* Al2Pt4MnCr (#123): DFT-HSE06 (remark: not the ground state) computed band gap 0.0 eV
* tetragonal MoGe2, [100] axis strained by +3%, remaining dimensions unchanged: PET-OMat-S (machine-learned potential) energy relative to the unstrained cell 11.69 meV/atom, uniaxial stress, positive in tension 7.862 GPa
* CuNiCoAl (#47): DFT-PBEsol volume 11 Å³ per atom
* Hf4Ca3SrSb8 (#166), at p = 6 GPa: DFT-PBEsol volume 25 Å³ per atom
* GaHg2AuS4 (#121): DFT (LDA) (remark: without LO-TO splitting) highest zone-center phonon frequency 338 cm⁻¹
* Al3Cu2Gd (#191): DFT-r2SCAN computed band gap 0.0 eV
* Be7CdS5Se3 (#156): SevenNet-0 (machine-learned potential) volume 17 Å³ per atom
* Zr2Co2Au (Immm): PET-OMat-S (machine-learned potential) volume 17 Å³ per atom
* VTaHfN3 (#156): DFT-r2SCAN density 12.13 g/cm³, mean distance to the nearest neighbour 2.161 Å, lattice constant a 3.099 Å, lattice constant c 7.448 Å, mean distance from the V site to its 6 nearest neighbours 2.132 Å
* Cu2AgRbH4 (#216): DFT-HSE06 computed smallest direct gap 1.591 eV
* SnIn2FeO6 (#148), ↑↓↑↓ spin stacking of (10-10) planes: DFT-PBEsol density of states within about 0.4 eV of the Fermi level 0.375 states/eV per atom, largest spin moment on one atom 3.506 μB, energy relative to the ferromagnetic start 4.06 meV per Fe atom
* Zn2CuPdCa4 (#187): BEEF-vdW volume 29 Å³ per atom
* Fe7Pd2 (P-3m1): SevenNet-l3i5 (machine-learned potential) lowest optical phonon at the zone centre (negative if imaginary) 68.57 cm⁻¹
* Sn2SiSe3S (#8), Cm chemical order, 39% hetero-pairs: DFT-r2SCAN density 4.154 g/cm³, mean distance to the nearest neighbour 2.362 Å, lattice constant a 11.80 Å, lattice constant b 7.785 Å, lattice constant c 9.940 Å, β of the conventional cell 110.6 °
* CoCaGe (#129): DFT-PBEsol volume 18 Å³ per atom
* MnPdS2 (R-3m): DFT-r2SCAN (remark: doubtful: it relaxed to a cell whose proportions differ from the given one's by over 8%) formation energy -0.6 eV per atom
* Li5NBr2 (#71), +1.5% biaxial strain parallel to (001): MACE-MPA-0 (machine-learned potential) energy relative to the unstrained cell 1.531 meV/atom, mean in-plane stress, positive in tension 0.928 GPa
* PtTaSi (#62), -0.75% biaxial strain parallel to (001): DFT-r2SCAN lattice constant a 6.386 Å, lattice constant b 3.773 Å, lattice constant c 7.456 Å, density 14.94 g/cm³, mean distance to the nearest neighbour 2.474 Å, shortest distance from Pt to its first shell of neighbours 2.383 Å [experiment: PtTaSi (Pnma): a = 6.399, b = 3.815, c = 7.367 Å (powder XRD, on the paper's own axes)]
* Na2Se5 (C2/m), +2.25% shear strain between [001] and [010]: DFT-r2SCAN onset of strong absorption (10 per μm) 1.526 eV, reflectance at 589 nm 44.22 %, refractive index at 589 nm 4.211, extinction coefficient at 589 nm 1.745, refractive index at 193 nm 1.641, extinction coefficient at 193 nm 1.130
* Ti2ZrSnO8 (#89): DFT-HSE06 (remark: doubtful: it includes the strain energy of another functional's geometry) formation energy -2.8 eV per atom
* HgZn5Se3Te3 (#156), at p = 0.5 GPa: DFT (LDA) volume 25 Å³ per atom
* CaYCu4 (F-43m): DFT-r2SCAN lowest optical phonon at the zone centre (negative if imaginary) 87.54 cm⁻¹
* Au4Co3IrTe8 (R-3m): DFT-r2SCAN formation energy -0.1 eV per atom
* V2Au2Al3Ga (Fmmm): DFT-PBEsol volume 15 Å³ per atom